## Ta6RuCo (Pm-3)
r2SCAN+rVV10 results
density of states within about 0.2 eV of the Fermi energy: 0.620 states/eV per atom

## Hf5S3Se5Te2 (P3m1), +4.5% biaxial strain in the (0001) plane
r2SCAN+D3(BJ) results
theoretical minimum direct energy gap: 0.551 eV

## antiperovskite Sc3AlC (Pm-3m)
WC results
remark: doubtful: the average over energy may be far from the value at the Fermi level itself, and can even change the other way
density of states within about 0.4 eV of the Fermi energy: 0.448 states/eV per atom

## Na₂WO₄ (I-42m)
DFT (r2SCAN) results
remark: without LO-TO splitting
top zone-centre optical mode: 939 1/cm
observed: Na2WO4 (cubic spinel, Fd-3m): highest zone-centre phonon 925 cm⁻¹ (powder, 300 K, Raman spectroscopy)

## MgScNO (P4/mmm)
r2SCAN+rVV10 results
formation energy: -2.6 eV/atom

## PbSnSeTe (R3m)
DFT (r2SCAN) results
formation energy: -0.5 eV/atom

## TaPd2Ni (P4/mmm), -3.6% biaxial strain in the (001) plane, other dimensions held
HSE03 results
density of states within about 0.2 eV of the Fermi energy: 0.671 states/eV per atom
spin polarisation of the electronic states near the Fermi level: 75.39 %
maximum spin magnetic moment on a single atom: 0.423 μ_B
strain energy: 63.58 meV per atom
average in-plane stress (tensile positive): -21.80 GPa

## BaAu₃Ge (I4mm)
SevenNet-l3i5 (machine-learned potential) results
average volume per atom: 24 Å3/atom